Calculated properties

- Ba2AuN (space group R-3m): HSE06 hybrid DFT calculated band-gap energy 1.08 eV
- TlBiHg$_{2}$S$_{4}$ (space group P2/c): r2SCAN+rVV10 calculated band-gap energy 1.37 eV
- NSOF5 (space group P-1): r2SCAN+D4 calculated band-gap energy 3.44 eV
- Pd$_{3}$BrCl$_{5}$ (space group P$\bar{1}$): HSE06 hybrid DFT calculated band-gap energy 1.93 eV
- NaReO3 (space group Fd-3m), no spin: r2SCAN meta-GGA calculated band-gap energy 0.00 eV
- Li$_{6}$Mn$_{4}$Sb$_{5}$ (space group I$\bar{4}$): r2SCAN meta-GGA calculated band-gap energy 0.00 eV
- Zr$_{3}$Ti$_{2}$Sn$_{3}$C (space group P6$_{3}$/mcm): r2SCAN meta-GGA calculated band-gap energy 0.00 eV
- ordered PbTe$_{0.5}$Se$_{0.5}$ (space group R$\bar{3}$m): HSE06 hybrid DFT calculated band-gap energy 0.94 eV; vs lab value: PbTe0.5Se0.5 (alloy, Fm-3m): band gap = 0.3 eV (300 K, optical gap)
- PrTaO$_{4}$ (space group P2/c): HSE06 hybrid DFT (remark: 4f levels left out) calculated band-gap energy 5.70 eV
- ordered TiSe$_{0.5}$S$_{1.5}$ (space group Pm): HSE06 hybrid DFT calculated band-gap energy 0.27 eV
- KTl$_{4}$O$_{2}$I (space group P2$_{1}$/m): r2SCAN+rVV10 calculated band-gap energy 1.52 eV
- PbO (space group R3): HSE06 hybrid DFT calculated band-gap energy 3.04 eV; vs lab value: PbO (tetragonal, P4/nmm): band gap = 1.9 eV (indirect)